DFT results

β-TeO2 in Pbca
functional: hybrid DFT (HSE06)
theoretical bandgap energy: 3.3 eV
observed: optical gap 3.7 eV (optical absorption)

Th₂SiN₄ in Fddd
functional: DFT (r2SCAN)
high-frequency dielectric constant: 6.94
frequency of the softest optical mode at the Brillouin-zone center: 62 cm^-1
frequency of the highest optical mode at the Γ point (LO–TO splitting included): 818 cm^-1
mean infrared-active phonon frequency: 176 cm^-1

HgCdCr₂O₈ in C2/m
functional: r²SCAN+rVV10
ρ: 5.28 g/cm3
energy above the convex hull of competing phases: 5 meV per atom
atomisation energy per atom: 4.24 eV per atom

Y2Si2O(P2O7)3 in R-3c
functional: DFT (r2SCAN)
formation energy per atom: -2.8 eV per atom